We ran r2SCAN on Ga3Al5Rh8 (R3) and found that its theoretical band gap is 0.00 eV.
When Ga3InPSb3 (Amm2) is calculated with PBE0, the theoretical band gap is 1.25 eV.
We ran r2SCAN on BiSbO2Se (Cmmm) and found that its theoretical band gap is 0.22 eV.
When SnIn3Au8 (R3m) is calculated with HSE03, the theoretical band gap is 0.00 eV.
When SeS (selenium monosulfide) (P1) is calculated with HSE06+D3, the theoretical band gap is 2.65 eV.
When Sn5Ge10Si (P3m1) is calculated with HSE06, the theoretical band gap is 0.00 eV.
We ran PBEsol on Re7V (P4/mmm) and found that its theoretical band gap is 0.00 eV.
When Cu3CS4 (I-42m) (+0.5% uniaxial strain along [001]) is calculated with HSE06, the theoretical band gap is 0.00 eV.
When Cu3Ag5 (P2/m) is calculated with AM05, the theoretical band gap is 0.00 eV.
Measurements on SrZnO2 (Pnma) find a band gap of 3.95 eV (nanostructure, optical absorption edge). When SrZnO2 (R-3m) (-1% biaxial strain in the (10-10) plane) is calculated with DSH, the theoretical band gap is 5.30 eV.
When MoW2Se3STe2 (P1) (ordering with Cm symmetry, 42% of pairs unlike) is calculated with r2SCAN+D3(BJ), the theoretical band gap is 0.92 eV.
When Cu2GeS3 (Cc) is measured, the band gap is 1.59 eV (exciton photoluminescence). We ran HLE16 on Cu2GeS3 (Cm) (Imm2 order) and found that its theoretical band gap is 0.33 eV.
We ran DD-r2SCANH on Al2SnSe (I-42d) and found that its theoretical band gap is 1.67 eV.
When Ga2Al3MnY3 (P-62m) (constrained to the Y3MnAl3Si2 lattice) is calculated with PBEsol+DMFT, the theoretical band gap is 0.00 eV.
When C3H9ClSi (P21/m) (+1.8% shear deformation between [001] and [010]) is calculated with M08-SO, the theoretical band gap is 9.11 eV.
When NiRh (I41/amd) is calculated with LDA, the theoretical band gap is 0.00 eV.
We ran PBEsol+DMFT on ReNb8 (I4/mmm) (at p = 16 GPa) and found that its theoretical band gap is 0.00 eV.
When Sn3Ge5 (R3m) is calculated with r2SCAN, the theoretical band gap is 0.00 eV.
We ran B1WC on CdHfO3 (R-3) and found that its theoretical band gap is 4.34 eV.
When HgN3 (mercurous azide) (P21/c) (at p = 1.5 GPa) is calculated with B1WC, the theoretical band gap is 3.32 eV.
We ran HSE06 on MoNbTi2Se8 (Cm) (+0.5% biaxial strain parallel to (100)) and found that its theoretical band gap is 0.00 eV.
We ran LDA on MgSnF6 (Fm-3m) (on the lattice of MgTiF6) and found that its theoretical band gap is 5.32 eV.
When Pt2TiS5Se (P3m1) (+2% biaxial strain parallel to (0001)) is calculated with M06-SX, the theoretical band gap is 0.84 eV.
When C10Br8N2 (P21/c) is calculated with HSE06+D3(BJ), the theoretical band gap is 3.37 eV.